DFT results

[LDA] perovskite SrTiO3, (001) film clamped to the lattice of LaNiO3, space group I4cm, pseudocubic axes a ≤ b (remark: not checked against measurements): lattice parameter along the a axis = 3.759 Å, b lattice parameter = 3.759 Å, unit-cell edge length c = 3.957 Å, cell volume per formula unit = 55.91 Å3, average bond angle at anions shared by neighboring octahedra = 167.6 degrees
[r²SCAN+rVV10] graphitic-like hexagonal AlN (planarity enforced) with all-Sc cation columns along c making up 25% of the cation sites, stress-free, Al36Sc12N48 cell: cell parameter a = 3.384 Å, cell parameter c = 4.283 Å
[r2SCAN] BePd3 (space group Cmcm), axes a < c < b: unit-cell edge length a = 2.874 Å, b-axis lattice constant = 9.542 Å, cell parameter along the c axis = 7.628 Å
[PBEsol] rutile-structured TiO2 with 2 lanthanum substituted for titanium and 1 missing oxygen atom per 8 formula units, lowest arrangement found, (001) film at +2% biaxial strain, space group P1, the ideal rutile cell's axes a ≤ b (remark: not checked against measurements; the rutile cell is partly reconstructed): lattice parameter along the a axis = 5.207 Å, b lattice parameter = 5.226 Å, unit-cell edge length c = 2.995 Å, cell volume per formula unit = 39.52 Å3, maximum lattice angle deviation from 90° = 13.5 degrees
[r²SCAN+rVV10] anatase-phase TiO2, (001) film at 0% biaxial strain, space group I41/amd, the ideal anatase cell's axes a ≤ b (remark: not checked against measurements): lattice parameter along the a axis = 3.775 Å, b lattice parameter = 3.775 Å, unit-cell edge length c = 9.528 Å, cell volume per formula unit = 33.94 Å3
[r²SCAN+rVV10] perovskite SrTiO3:Sc,Ta (1 Sc_Ti + 1 Ta_Ti per 4 f.u.), lowest arrangement found, stress-free, space group P1, pseudocubic axes a ≤ b ≤ c (remark: not checked against measurements; its symmetry isn't settled): lattice parameter along the a axis = 3.948 Å, b lattice parameter = 3.948 Å, unit-cell edge length c = 3.983 Å, cell volume per formula unit = 62.08 Å3, average bond angle at anions shared by neighboring octahedra = 168.0 degrees, maximum lattice angle deviation from 90° = 0.1 degrees
[r²SCAN+rVV10] rutile-structured TiO2 with 2 aluminum substituted for titanium and 1 missing oxygen atom per 16 formula units, lowest arrangement found, (001) film at +1% biaxial strain, space group Cm, the ideal rutile cell's axes a ≤ b (remark: not checked against measurements; the rutile cell can't hold a distortion that may lower it): lattice parameter along the a axis = 4.614 Å, b lattice parameter = 4.614 Å, unit-cell edge length c = 2.923 Å, cell volume per formula unit = 31.11 Å3, maximum lattice angle deviation from 90° = 1.1 degrees
[r2SCAN] Be-doped Al0.75Sc0.25N in the planar-constrained layered hexagonal phase (12.5% cation substitution, compensating vacancies at 4.17% of N sites), stress-free, one quasi-random Al30Sc12Be6N46 cell (remark: not checked against measurements): cell parameter a = 3.376 Å, cell parameter c = 4.224 Å
[r2SCAN] LaSn (space group Cmcm), axes c < a < b: unit-cell edge length a = 4.833 Å, b-axis lattice constant = 12.011 Å, cell parameter along the c axis = 4.453 Å; vs lab value: a = 4.763, b = 11.911, c = 4.409 Å (single crystal, single-crystal X-ray diffraction, on the paper's own axes)
[r2SCAN] CsCl-type CuSc: unit-cell edge length a = 3.237 Å; vs lab value: a = 3.256 Å (diffraction)
[RPBE] 1T-nickel ditelluride (space group P-3m1) (remark: without dispersion, so weakly bound layers or chains may lie too far apart): unit-cell edge length a = 3.923 Å, cell parameter along the c axis = 5.501 Å; vs lab value: a = 3.869, c = 5.308 Å (melonite, cadmium iodide type)
[RPBE] OsHf (space group Pm-3m): unit-cell edge length a = 3.279 Å; vs lab value: a = 3.239 Å (diffraction)
[LDA] Zr-substituted perovskite CaTiO3 (2 Zr on Ti sites per 8 formula units), one quasi-random cell, stress-free, space group P21, pseudocubic axes a ≤ b ≤ c (remark: not checked against measurements; functionals give different space groups): lattice parameter along the a axis = 3.814 Å, b lattice parameter = 3.817 Å, unit-cell edge length c = 3.822 Å, cell volume per formula unit = 55.62 Å3, average bond angle at anions shared by neighboring octahedra = 150.3 degrees, maximum lattice angle deviation from 90° = 1.5 degrees
[PBEsol] layered hexagonal (held flat) Al0.75Sc0.25N with Y on 12.5% of the cation sites, stress-free, one quasi-random Al30Sc12Y6N48 cell (remark: not checked against measurements): cell parameter a = 3.489 Å, cell parameter c = 4.360 Å
[LDA] perovskite-structured SmAlO3, stress-free, space group Pnma, pseudocubic axes a ≤ b ≤ c (remark: this method missed its lab check): lattice parameter along the a axis = 3.696 Å, b lattice parameter = 3.703 Å, unit-cell edge length c = 3.703 Å, cell volume per formula unit = 50.67 Å3
[r2SCAN] ZrO2:Be (Pca2₁, 3.12% cation-site substitution, 1.56% of O sites vacant for charge balance), stress-free, one quasi-random Zr31BeO63 cell (remark: not checked against measurements): cell parameter a = 5.286 Å, unit-cell parameter b = 5.089 Å, cell parameter c = 5.089 Å
[LDA] polar orthorhombic (Pca21) Hf0.5Zr0.5O2 with Ge on 6.25% of the cation sites, (001) film at +2% biaxial strain, one quasi-random Hf15Zr15Ge2O64 cell (remark: not checked against measurements): cell parameter a = 5.318 Å, unit-cell parameter b = 5.076 Å, cell parameter c = 4.941 Å
[PBEsol] wurtzite Al0.67Sc0.33N with Si on 2.08% of the cation sites and C on 2.08% of the anion sites, stress-free, one quasi-random Al31Sc16SiCN47 cell (remark: not checked against measurements): cell parameter a = 3.271 Å, cell parameter c = 4.963 Å
[r2SCAN] wurtzite Al0.75Sc0.25N with Ga on 25% of the cation sites, stress-free, one quasi-random Al24Sc12Ga12N48 cell: cell parameter a = 3.236 Å, cell parameter c = 5.089 Å
[PBEsol] gallium nitride (space group P6_3mc), wurtzite structure: unit-cell edge length a = 3.186 Å, cell parameter along the c axis = 5.190 Å
[r2SCAN] Ca-Hf codoped zincblende Al0.67Sc0.33N with 2.08% and 2.08% of the cations replaced, respectively, stress-free, one quasi-random Al30Sc16HfCaN48 cell (remark: not checked against measurements): cell parameter a = 4.567 Å
[r²SCAN+rVV10] gadolinium-doped wurtzite AlN (41.7% of cation sites), stress-free, one quasi-random Al28Gd20N48 cell (remark: not checked against measurements): cell parameter a = 3.418 Å, cell parameter c = 5.295 Å
[r2SCAN] Zn-Zr codoped zincblende AlN with 16.7% and 16.7% of the cations replaced, respectively, stress-free, one quasi-random Al32Zn8Zr8N48 cell (remark: not checked against measurements): cell parameter a = 4.508 Å
[PBEsol] perovskite SrTiO3:Sc,Ta (1 Sc_Ti + 1 Ta_Ti per 8 f.u.), lowest arrangement found, stress-free, space group P1, pseudocubic axes a ≤ b ≤ c (remark: not checked against measurements; functionals give different space groups): lattice parameter along the a axis = 3.923 Å, b lattice parameter = 3.924 Å, unit-cell edge length c = 3.929 Å, cell volume per formula unit = 60.50 Å3, average bond angle at anions shared by neighboring octahedra = 167.5 degrees, maximum lattice angle deviation from 90° = 0.2 degrees
[r2SCAN] Sc-doped rocksalt AlN with 45.8% of the cation sites substituted, stress-free, one quasi-random Al26Sc22N48 cell: cell parameter a = 4.279 Å
[LDA] wurtzite-structure ZnO containing 8.33 at.% sodium and 8.33 at.% indium relative to total cations, stress-free, one quasi-random Zn40Na4In4O48 cell (remark: not checked against measurements): cell parameter a = 3.249 Å, cell parameter c = 5.181 Å
[HSE06 (as a correction to r²SCAN forces)] carbon (space group Fd-3m): unit-cell edge length a = 3.543 Å; vs lab value: a = 3.57 Å (cubic, 298 K)
[r²SCAN+rVV10] h-BN-like ZnO with 33.3% Mg substitution on the cation sublattice, layers constrained to be planar, clamped to the wurtzite phase's (0001) plane at +3% biaxial strain, one quasi-random Zn32Mg16O48 cell (remark: not checked against measurements): cell parameter a = 3.336 Å, cell parameter c = 4.492 Å
[r2SCAN] germanium-doped wurtzite Al0.67Sc0.33N (12.5% of the cation sites) with 4.17% compensating cation vacancies, stress-free, one quasi-random Al24Sc16Ge6N48 cell (remark: not checked against measurements): cell parameter a = 3.275 Å, cell parameter c = 5.034 Å
[LDA] HfO2:Sc (Pca2₁, 6.25% cation-site substitution, 1.56% of O sites vacant for charge balance), (111) film at -1% biaxial strain, one quasi-random Hf30Sc2O63 cell (remark: not checked against measurements): cell parameter a = 5.149 Å, unit-cell parameter b = 4.955 Å, cell parameter c = 5.001 Å
[r2SCAN] wurtzite AlN with Ca on 8.33% of the cation sites and Si on 8.33% of the cation sites, (0001) film at +3% biaxial strain, one quasi-random Al40Ca4Si4N48 cell (remark: not checked against measurements): cell parameter a = 3.239 Å, cell parameter c = 4.935 Å
[PBEsol] wurtzite GaN with Zn on 16.7% of the cation sites and Zr on 16.7% of the cation sites, (0001) film at -2% biaxial strain, one quasi-random Ga32Zn8Zr8N48 cell (remark: not checked against measurements): cell parameter a = 3.202 Å, cell parameter c = 5.307 Å